BiSeCl in P3m1, no. 156 by r²SCAN+D3(BJ) → calculated Eg^dir 1.640 eV
Cs2H2FCl3 in Fmm2 by GW (G₀W₀@r²SCAN) → calculated Eg^dir 7.792 eV
ordered AuBr0.5I0.5 in P-42_1m, no. 113 by HSE06+D3(BJ) → calculated Eg^dir 2.696 eV
BaBeGeO4 in Cm, no. 8, lattice fixed to that of BaBeSiO4 by hybrid DFT (HSE06) → calculated Eg^dir 5.979 eV
Sr2SnO4 in Cmce, -3% biaxial strain in the (100) plane by mBEEF → calculated Eg^dir 4.005 eV; vs measured: unstrained Sr2SnO4 (Cmce): optical gap = 4.6 eV (roughly, at an unstated temperature, by optical absorption)
MgCaO2 in R-3m, -0.8% biaxial strain in the (0001) plane by DFT-PBEsol → calculated Eg^dir 4.489 eV
ordered Sc0.25Ga0.25Al0.5N in Cmmm, no. 65 by AM05 → calculated Eg^dir 2.191 eV
Ga4AlAs3N2 in C2, no. 5, external pressure of 8 GPa by hybrid DFT (HSE06) → calculated Eg^dir 1.687 eV